Calculated properties

Calculations on CsFeO2 (space group Fd-3m) with r2SCAN+U yield a maximum magnetic moment on an individual atom of 3.64 μ_B, a μ_0M of 0.00 T and an energetic preference for ferromagnetism over the lowest-lying alternative ordering of -398.5 meV per magnetic atom. In the lab, CsFeO2 (Pbca) shows an ordered moment of 3.9 μB (for Fe, neutron powder diffraction).

Calculations on LaFe3O6 (space group Pna21) with r2SCAN+U+rVV10 yield a maximum magnetic moment on an individual atom of 3.93 μ_B, a μ_0M of 0.00 T and an energetic preference for ferromagnetism over the lowest-lying alternative ordering of -158.1 meV per magnetic atom.

Calculations on Y3MgSn2 (space group P-3m1) with DFT-r2SCAN yield a maximum magnetic moment on an individual atom of 0.33 μ_B, a μ_0M of 0.00 T, a magnitude of the spin polarisation P at the Fermi energy of 0.00 % and an energetic preference for ferromagnetism over the lowest-lying alternative ordering of -16 meV per magnetic atom.

Calculations on Ni3GeS5 (space group P-3m1) with r2SCAN+rVV10 yield a maximum magnetic moment on an individual atom of 1.37 μ_B and a μ_0M of 0.12 T.

Calculations on Mn6Fe17O32 (space group C2/m) with r2SCAN+U yield a maximum magnetic moment on an individual atom of 4.11 μ_B, a μ_0M of 1.03 T and an energetic preference for ferromagnetism over the lowest-lying alternative ordering of -199.5 meV per magnetic atom.

Calculations on CoGaB (space group Immm) with DFT-r2SCAN (remark: the magnetic order is undecided) yield a maximum magnetic moment on an individual atom of 0.52 μ_B, a μ_0M of 0.00 T, a magnitude of the spin polarisation P at the Fermi energy of 0.00 % and an energetic preference for ferromagnetism over the lowest-lying alternative ordering of -4 meV per magnetic atom.

With r2SCAN+U, we obtain for Mg6Ni3Fe2O12 (space group C2) a maximum magnetic moment on an individual atom of 4.01 μ_B, a μ_0M of 0.42 T and an energetic preference for ferromagnetism over the lowest-lying alternative ordering of -55 meV per magnetic atom.

Calculations on Mg2ZrO3 (space group I-4m2) with DFT-r2SCAN (remark: the magnetic order is undecided) yield a maximum magnetic moment on an individual atom of 0.15 μ_B, a μ_0M of 0.07 T, a magnitude of the spin polarisation P at the Fermi energy of 8 % and an energetic preference for ferromagnetism over the lowest-lying alternative ordering of 0.0 meV per magnetic atom.

Calculations on Fe3GaO6 (space group Pna21) with DFT-HSE06 yield a maximum magnetic moment on an individual atom of 3.95 μ_B, a μ_0M of 0.55 T and an energetic preference for ferromagnetism over the lowest-lying alternative ordering of -162 meV per magnetic atom.

Calculations on SrScO (space group P4/nmm) with DFT-r2SCAN (remark: the magnetic order is undecided) yield a maximum magnetic moment on an individual atom of 0.11 μ_B, a μ_0M of 0.00 T and a magnitude of the spin polarisation P at the Fermi energy of 5 %.

Calculations on BaNi3Se4 (space group P2) with DFT-r2SCAN yield a maximum magnetic moment on an individual atom of 1.08 μ_B, a μ_0M of 0.00 T and an energetic preference for ferromagnetism over the lowest-lying alternative ordering of -35 meV per magnetic atom.

With DFT-r2SCAN, we obtain for YSc2Ge (space group Pnma) (remark: the magnetic order is undecided) a maximum magnetic moment on an individual atom of 0.48 μ_B, a μ_0M of 0.00 T and a magnitude of the spin polarisation P at the Fermi energy of 0.00 %.